First-principles data

At the GGA-PBEsol level, Nb2 S8 Ti1 V1 (Cm) shows a total magnetic moment per atom of 0.08 μ_B/atom.

According to PBE+U, Co1 Mn1 O7 P2 (C2) has a computed lowest unoccupied minus highest occupied band energy on the Brillouin-zone sampling grid (can exceed the band gap, 0 if smaller than 0.1 eV) of 3.16 eV.

According to GGA-PBE, ZrTiCoSi2 (I-4m2) has a lattice parameter along the a axis of 3.802 angstrom, a c lattice constant of 10.69 angstrom, a ρ of 5.465 g/cm^3 and a mean NN distance of 2.484 angstrom.

According to GW (G₀W₀@PBE), SnSi3C4 (P3m1) has a computed band gap of 1.72 eV.

At the PW91 level, Ge1 Si3 Ti1 Zr1 (C2) shows an electronic density of states near the Fermi level (within about 0.2 eV) of 0.363 states/eV per atom.

Experimentally, MgSe (zincblende, F-43m) has a band gap of 4.0 eV. According to GW (G₀W₀@PBE), rock-salt MgSe (Fm-3m) has a computed band gap of 2.92 eV.

According to GGA-PBEsol, Ag1 C1 Li1 O3 (P21/c) (P21 ordering, 83% unlike pairs) has a total energy minus that of the P21 configuration in which 67% of pairs are unlike of -4.526 meV atom⁻¹.

At the GGA-PBEsol level, La1 O1 S1 (Cmce) (ε_[100] = -1.5%, uniaxial) shows an electron band mass of 0.63 m_e.

As measured, Pb2FeTaO6 (alloy, R3m) has an ordered moment of 3.08 μB (for Fe, 10 K, neutron powder diffraction). At the GGA-PBEsol level, lead ferrotantalate (Fm-3m) (remark: doubtful: the run may have ended in a false, metastable or unconverged electronic or spin state) shows a largest single-site spin moment (m_max) of 0.889 μB.

Experimentally, ZrSSe (P-3m1) has a band gap of 1.46 eV (single crystal, n-type, approximate). At the HSE06 level, ZrSSe (P3m1) (-1.2% uniaxial strain along [11-20]) shows a computed band gap of 0.94 eV.

In experiments on Ca1 Fe1 O6 Si2 (C2/c), the volume is 11.25 Å³/atom (diffraction). At the GGA-PBEsol level, Ca1 Fe1 O6 Si2 (C2/c) (spin-paired calculation) shows a volume per atom of 10.5 A^3/atom.

At the SevenNet-0+D3(BJ) (machine-learned potential) level, O6 Sc2 Si1 Zn1 (P21/c) shows a volume per atom of 9.8 A^3/atom.